ScAlO3 perovskite in Pnma by HSEsol -> orientation-averaged shear modulus G 137 GPa, Young's modulus (isotropic average) 345 GPa, effective isotropic Poisson ratio 0.260, elastic constant C11 485 GPa, elastic constant C12 167 GPa, elastic constant C13 149 GPa; vs lab value: shear modulus 140 GPa (perovskite, isotropic aggregate value)
cubic perovskite thallium manganese chloride in No. 221 by AM05 -> orientation-averaged shear modulus G 17.1 GPa, Young's modulus (isotropic average) 44.3 GPa, effective isotropic Poisson ratio 0.293, elastic constant C11 60.0 GPa, elastic constant C12 23.6 GPa, elastic constant C13 23.6 GPa
GdB6 (gadolinium hexaboride) in No. 221 by r2SCAN+D4 -> orientation-averaged shear modulus G 105 GPa, Young's modulus (isotropic average) 264 GPa, effective isotropic Poisson ratio 0.258, elastic constant C11 498 GPa, elastic constant C12 23.8 GPa, elastic constant C13 23.8 GPa; vs lab value: Young's modulus 209 GPa (polycrystal, 96.7% dense), C11 467 GPa (single crystal, 200 K, ultrasonic), C12 51 GPa (single crystal, 200 K, ultrasonic)
beta-K2SO4-type thallium(I) selenate by r2SCANh -> orientation-averaged shear modulus G 6.86 GPa, Young's modulus (isotropic average) 18.7 GPa, effective isotropic Poisson ratio 0.363, elastic constant C11 29.9 GPa, elastic constant C12 18.2 GPa, elastic constant C13 15.3 GPa
Ca2N (dicalcium nitride) in No. 166 by rev-vdW-DF2 -> orientation-averaged shear modulus G 16.4 GPa, Young's modulus (isotropic average) 42.7 GPa, effective isotropic Poisson ratio 0.306, elastic constant C11 105 GPa, elastic constant C12 28.8 GPa, elastic constant C13 6.6 GPa
K2SO4 in Pnma by revPBE -> orientation-averaged shear modulus G 9.34 GPa, Young's modulus (isotropic average) 23.5 GPa, effective isotropic Poisson ratio 0.259, elastic constant C11 31.2 GPa, elastic constant C12 12.2 GPa, elastic constant C13 7.1 GPa; vs lab value: shear modulus 17.4 GPa, Young's modulus 44.1 GPa, Poisson's ratio 0.27
yttrium iron garnet (YIG) by HSE06 hybrid DFT -> orientation-averaged shear modulus G 78.8 GPa, Young's modulus (isotropic average) 204 GPa, effective isotropic Poisson ratio 0.293, elastic constant C11 270 GPa, elastic constant C12 112 GPa, elastic constant C13 112 GPa; vs lab value: shear modulus 78.33 GPa (garnet, cubic, 293 K, Hill average of single-crystal constants, ultrasonic pulse), Young's modulus 200.5 GPa (polycrystal, 295 K), Poisson's ratio 0.294 (garnet, 293 K, Hill average of single-crystal elastic constants, ultrasonic pulse), C11 268 GPa (298 K, ultrasonic velocities), C12 110.6 GPa (298 K, ultrasonic velocities)
orthorhombic perovskite samarium scandate by r2SCAN+D4 -> orientation-averaged shear modulus G 90.8 GPa, Young's modulus (isotropic average) 233 GPa, effective isotropic Poisson ratio 0.284, elastic constant C11 317 GPa, elastic constant C12 123 GPa, elastic constant C13 135 GPa